Computed values

bismite (bismuth(III) oxide) by optB88-vdW → calculated smallest direct gap 2.530 eV [experiment: Bi2O3 (β, tetragonal, P-421c): band gap 2.58 eV]
Ta5W2 (space group R-3m) by hybrid DFT (HSE06) → volume 17.4 Å³/atom
hawleyite (cadmium sulphide), +1.5% uniaxial strain parallel to [111] by DFT-PBEsol → volume 25.0 Å³/atom [experiment: unstrained CdS (F-43m): volume 24.81 Å³/atom (diffraction)]
Au4 In1 Lu1 (space group Cmmm, orthorhombic) by BLYP → formation energy -0.49 eV/atom
Ta4Ni3 (space group P6/mmm) by PBEsol+DMFT → largest lasting moment of a d shell in the paramagnet 0.081 μB, largest instantaneous moment of a d shell 1.074 μB, mass enhancement of the quasiparticles 1.139
F4 Mo1 N2 (space group P-1, triclinic), at 2 gigapascals by N12-SX → largest spin moment on one atom 1.739 μB
Mo1 Nb2 Ta1 (space group Fm-3m, cubic) by SevenNet-0 (machine-learned potential) → formation energy -0.13 eV/atom
Be1 Cd1 Hg2 S4 (space group Cm, monoclinic) by DFT-PBEsol → calculated band gap 0.58 eV
Mg1 N2 Zr1 (space group I41/amd, tetragonal) by DFT-PBEsol → lowest optical phonon at the zone centre (negative if imaginary) 175.1 cm⁻¹
As2 Sc1 Si2 Zr1 (space group P4mm, tetragonal) by DFT (r2SCAN) → volume 18.3 Å³/atom
Au1 Ba1 Ge3 (space group I4mm, tetragonal) by DFT-PBEsol → formation energy -0.53 eV/atom
P1 Sc1 Ti1 (space group P4/nmm, tetragonal) by MACE-MPA-0 (machine-learned potential) → volume 16.4 Å³/atom
Mo2 P3 (space group P-6m2, hexagonal), (0001) biaxial strain, ε = +1.5% by PET-MAD-S 1.6 (machine-learned potential) (remark: without LO-TO splitting) → highest zone-center phonon 546 cm-1
Cu2 La4 Li1 Si4 Zn1 (space group Imm2, orthorhombic) by DFT (r2SCAN) → volume 22.2 Å³/atom
chalcopyrite cadmium germanium arsenide (space group I-42d, tetragonal), under +3.6% shear between [001] and [110] by hybrid DFT (HSE06) → calculated smallest direct gap 0.398 eV, energy relative to the unstrained cell 4.636 meV/atom, shear stress 1.667 GPa [experiment: unstrained CdGeAs2 (I-42d): band gap 0.53 eV (0 K)]
1T-titanium diselenide, +3.6% uniaxial strain parallel to [11-20] by N12-SX → calculated band gap 0.00 eV [experiment: unstrained TiSe2 (1T, normal (undistorted) phase, P-3m1): band gap 0.08 eV (single crystal, ARPES)]